Compound  Space group  System  Theory  Remark  Result  lab value
GaVO₄ (gallium vanadium oxide)  No. 30  -  PET-OMat-S (machine-learned potential)  -  bulk modulus 175 GPa  -
Mg-Ru-Cu-Zn compound MgRuCuZn  No. 47  +2.4% (001) biaxial strain  r2SCAN  -  lattice constant a 3.470 Å; lattice constant b 4.082 Å; lattice constant c 3.975 Å; density 7.500 g/cm³; mean distance to the nearest neighbour 2.638 Å; shortest distance from Zn to its first shell of neighbours 2.638 Å  -
Ir5Pd  P4/mmm  -  HISS  -  volume 14.0 Å³/atom  -
Co-Ni-Ag-Cu compound CoNiAgCu  No. 25  uniaxial strain ∥ [001]: +1%, transverse dimensions constant  r2SCAN  -  uniaxial stress, positive in tension 2.259 GPa  -
TaNb7  I4/mmm  -  PBEsol  -  lattice constant a 4.622 Å; lattice constant c 13.12 Å; density 9.845 g/cm³; mean distance to the nearest neighbour 2.826 Å  -
IrRhSi₂ (iridium rhodium silicide)  No. 11  +0.5% (010) biaxial strain  SevenNet-l3i5 (machine-learned potential)  -  energy relative to the unstrained cell 0.421 meV/atom; mean in-plane stress, positive in tension 0.975 GPa  -
Ca-Ti-Pt compound CaTiPt₆  No. 123  -  PBEsol  -  volume 15.6 Å³/atom  -
gamma-PbGe₄O₉  -  -  HSE12s  -  bulk modulus 119 GPa  -
TaAu  P4/mmm  -  PBEsol  -  elastic Debye temperature 275.7 K  -
Co-Pt-Ni compound Co₄Pt₅Ni  No. 10  -  r2SCAN  -  density of states within about 0.2 eV of the Fermi level 0.755 states/eV per atom; spin polarisation near the Fermi level -59.35 %; largest spin moment on one atom 2.125 μB  -
In₃NbO₇ (indium niobium oxide)  No. 20  -  PBEsol  -  calculated band gap 1.20 eV  -
PtNi₂Ge₄ (platinum nickel germanide)  No. 166  +1.2% (0001) biaxial strain  optPBE-vdW  -  density of states within about 0.2 eV of the Fermi level 0.381 states/eV per atom; energy relative to the unstrained cell 2.855 meV/atom; mean in-plane stress, positive in tension 2.478 GPa  -
TlGaF₆ (thallium gallium fluoride)  No. 148  +3% (0001) biaxial strain  GW (G0W0 from HSE06)  -  calculated smallest direct gap 6.806 eV  -
MnW3Co8  P-4m2  -  HSE06  -  magnetic moment 1.64 μB/atom  -
Pt-Cu-In compound PtCu₅In₄  No. 156  -  PBEsol  -  volume 16.9 Å³/atom  -
NaScAs₂O₇  No. 5  (001)-plane biaxial strain: +2%, cell clamped out of plane  HSE06+BSE  -  binding energy of the lowest direct exciton 1.083 eV; energy of the lowest bright exciton 4.575 eV; refractive index at 589 nm with excitons 1.883  -
Pd2Cd  P63/mmc  -  HSE06  -  density of states within about 0.2 eV of the Fermi level 0.200 states/eV per atom  -
Y-Pd-Zn-Ga compound Y₄Pd₂ZnGa  No. 166  at the lattice parameters of Y₄Cu₂ZnGa  r2SCAN  -  density of states within about 0.2 eV of the Fermi level 0.591 states/eV per atom; shear modulus (Hill average) 31.31 GPa; Young's modulus (Hill average) 83.68 GPa; elastic constant C11 130.7 GPa; elastic constant C12 64.70 GPa; elastic constant C13 61.18 GPa  -
Cr5NiTe8  P2/m  -  r2SCAN  -  mean distance from the Te site to its first shell of neighbours 2.775 Å  -
Zn₂Hg₂SSe₃  No. 156  (0001)-plane biaxial strain: +2.4%, cell clamped out of plane  PBEsol  -  energy relative to the unstrained cell 9.811 meV/atom; mean in-plane stress, positive in tension 2.793 GPa  -
LaAuSbBi  No. 25  -  PBEsol  doubtful  density of states within about 0.2 eV of the Fermi level 0.356 states/eV per atom  -
wurtzite ZnTe  -  -1.5% (112̄0) biaxial strain  PBEsol  -  electron effective mass 0.12 m_e  unstrained ZnTe (F-43m): electron mass 0.13 m_e
GeSc₂S₄  No. 69  -  MS2  -  density of states within about 0.4 eV of the Fermi level 0.204 states/eV per atom  -
Co4Ni  Immm  +0.8% biaxial strain in the (100) plane  r2SCAN  -  longest distance from Co to its first shell of neighbours 2.525 Å  -
KCd₂InS₄ (potassium cadmium indium sulfide)  No. 121  -  PBEsol  -  volume 26.8 Å³/atom  -
4H hexagonal Ag  -  -  OFR2  -  density of states within about 0.2 eV of the Fermi level 0.271 states/eV per atom; mean Fermi velocity 13.81 10⁵ m/s  -
MgCd₃S₃Se  No. 42  -  MACE-MPA-0 (machine-learned potential)  -  bulk modulus 68 GPa  -
Co-Pd-Ni compound Co₅PdNi₂  No. 160  -  MACE-MPA-0 (machine-learned potential)  -  volume 11.6 Å³/atom  -
AuH  P63mc  -  PBEsol  -  volume 11.5 Å³/atom  -
Hg-Ag compound Hg₇Ag₂  No. 162  -  PBEsol  -  density of states within about 0.2 eV of the Fermi level 0.302 states/eV per atom; elastic constant C11 118.0 GPa; elastic constant C12 125.9 GPa; elastic constant C13 109.2 GPa; elastic constant C33 110.4 GPa; elastic constant C44 -12.87 GPa  -
BaSrCaFeO₆  No. 131  -  PET-OMat-S (machine-learned potential)  -  highest zone-centre vibration of the computed cell 642.6 cm⁻¹; energy relative to the F-43m order -2.102 meV/atom  -
CsKCa2P2  P4mm  -  TPSS  -  calculated smallest direct gap 1.803 eV  -